- KGaSnSe4 (I222): HSE06+D3 computed minimum direct band gap 2.63 eV [experimental value: KGaSnSe4 (γ, cubic, Pa-3): band gap 2.1 eV]
- tetragonal YVO4 (I41/amd, No. 141): PBE0 low-frequency dielectric constant 11 [experimental value: static permittivity 11.03 (polycrystal, microwave TE01δ resonator)]
- cubic BaZrO3: PBE K0 150 GPa
- iseite (Mn2Mo3O8): HSE06 computed electronic band gap 2.6 eV
- pyrite FeS2: revPBE high-frequency dielectric constant 20.4 [experimental value: electronic permittivity 19.8 (298 K)]
- dhcp La: r2SCANh aggregate shear modulus 12.3 GPa, Young's modulus of a randomly oriented polycrystal 31.4 GPa, polycrystalline Poisson's ratio ν 0.277, elastic constant C11 42.5 GPa, elastic constant C12 18.8 GPa, elastic constant C13 11.4 GPa [experimental value: shear modulus 14.9 GPa (dhcp), Young's modulus 37.9 GPa, Poisson's ratio 0.28 (α, dhcp)]
- SeCl4 (C2/c): HSE06+D3 volume per atom 27 Å³/atom [experimental value: volume 27.18 Å³/atom (diffraction)]
- orthorhombic LaAl (Cmcm, No. 63): AM05 volume per atom 25 Å³/atom